According to PBE, ordered Hg$_{0.5}$Zn$_{0.5}$S$_{0.5}$Se$_{0.5}$ [P3m1, No. 156] has an average volume per atom of 25.2 Å³/atom.

At the MEAM (force field) level, wurtzite CSi shows an average volume per atom of 10.3 Å³/atom. Measurements on it find a volume of 10.34 Å³/atom (diffraction).

According to r²SCAN, ordered Si$_{0.5}$Ge$_{0.5}$ [Imm2, No. 44] has a calculated E$_{g}$^dir of 0.613 eV.

According to PBE+D3(BJ), ordered W$_{0.5}$Mo$_{0.5}$S$_{1.25}$Se$_{0.75}$ [Pm, No. 6] (uniaxially strained by -1.2% along [100]) has an average volume per atom of 18.2 Å³/atom.

According to r²SCAN, Mg3NiSi2O8 [Pmc21] has a total magnetic moment per atom of 0.14 μB per atom.

According to LDA, As$_{3}$GaN$_{4}$ [P3m1, No. 156] (remark: doubtful: it includes the strain energy of another functional's geometry) has a formation energy per atom of 0.18 eV per atom.

According to PBEsol, a sheet of MoReTe4 (+2.4% uniaxial strain along a shortest lattice vector, other dimensions held) has a workfunction of 4.45 eV.

At the r²SCAN level, HfNbSi$_{4}$Ti$_{2}$ [Pmmm, No. 47] (pressure: 4 GPa) shows a maximum first-shell Nb–neighbour separation r$_{max}$ of 2.968 Å and a volume strain ε$_{V}$ of -2.919 %.

At the PBE level, Au$_{2}$In$_{3}$Sb [R3m, No. 160] shows an average volume per atom of 25.5 Å³/atom.

At the SevenNet-0 (machine-learned potential) level, GaNdO$_{3}$ [Pm$\bar{3}$m, No. 221] shows an average volume per atom of 11.7 Å³/atom. Experiment gives GaNdO3 (Pnma) a volume of 11.44 Å³/atom (diffraction).

According to PBEsol, ordered In$_{0.75}$Ga$_{0.25}$P$_{0.5}$As$_{0.5}$ [P$\bar{4}$m2, No. 115] has a c$_{33}$ of 92.70 GPa, a c$_{44}$ of 41.37 GPa, a VRH Poisson's ratio of 0.284, an empirical Vickers hardness estimate of 4.827 GPa, a longitudinal wave speed c$_{L}$ in a polycrystal of 4.543 km/s and a polycrystalline shear wave velocity of 2.497 km/s.

According to PBE, ordered Sn$_{0.25}$Si$_{0.75}$O$_{2}$ [Fmm2, No. 42] has a calculated E$_{gap}$ of 3.30 eV.

According to SevenNet-l3i5+D3(BJ) (machine-learned potential), In2AlN3 [Imm2] (-2.4% uniaxial strain along [001]) (remark: without LO-TO splitting) has a highest-frequency Γ mode without LO–TO splitting of 681 1/cm.

At the PBE+D3(BJ) level, Al$_{2}$GaP$_{3}$ [Cmc2$_{1}$, No. 36] (Cmc21 configuration, 33% heteroatomic pairs) (remark: doubtful: it includes the strain energy of another functional's geometry) shows a relative energy E$_{rel}$ (reference: Cm ordering) of -0.375 meV per atom.

At the PBE level, a sheet of S$_{2}$W (constrained to the WSe$_{2}$ lattice) shows a lowest zone-center optical phonon frequency (negative if imaginary) of 268.3 1/cm.

According to AM05, Co$_{3}$GeHf$_{3}$Si$_{2}$ [P$\bar{6}$, No. 174] (constrained to the Ti$_{3}$Co$_{3}$GeSi$_{2}$ lattice) has a mean density of states in a window of roughly ±0.2 eV centred on E$_{F}$ of 0.600 states/eV per atom.

At the PET-OMAD-S (machine-learned potential) level, ordered Ta$_{0.5}$Nb$_{0.5}$N [P$\bar{6}$, No. 174] shows a formation energy per atom of -1.31 eV per atom.

At the PET-OMAD-S (machine-learned potential) level, CGe$_{3}$Si$_{3}$Zr [Pmm2, No. 25] shows a formation energy per atom of 0.07 eV per atom.

At the PET-OMat-S (machine-learned potential) level, ordered GaP$_{0.5}$As$_{0.5}$ [P$\bar{4}$m2, No. 115] (constrained to the In$_{2}$PAs lattice) shows a Voigt–Reuss–Hill shear modulus of 30.13 GPa, an aggregate Young's modulus Y (VRH) of 57.20 GPa, a c$_{11}$ of 58.50 GPa, a c$_{12}$ of -5.79 GPa, a c$_{13}$ of -0.75 GPa and a c$_{33}$ of 53.36 GPa.

At the PBE+D3(BJ) level, HfReS2Se2 [P3m1] shows an average volume per atom of 20.5 Å³/atom.

At the PBEsol level, Ge$_{3}$O$_{12}$Pb$_{3}$W [R3, No. 146] shows a formation energy per atom of -1.67 eV per atom.

At the LDA level, Cu$_{3}$NbS$_{2}$Se$_{2}$ [Cmm2, No. 35] (+1% (001) biaxial strain, out-of-plane dimension fixed) shows an effective mass of electrons of 1.07 m0.

At the PBEsol level, Ga2AlP3 [I-4m2] (+1% uniaxial strain along [100]) shows an average volume per atom of 20.3 Å³/atom.

At the PBEsol+SOC level, ordered In$_{0.5}$Al$_{0.5}$Sb [Cm, No. 8] (constrained to the InGaSb$_{2}$ lattice) (remark: doubtful) shows an avg. Fermi velocity v$_{F}$ of 8.219 10⁵ m/s.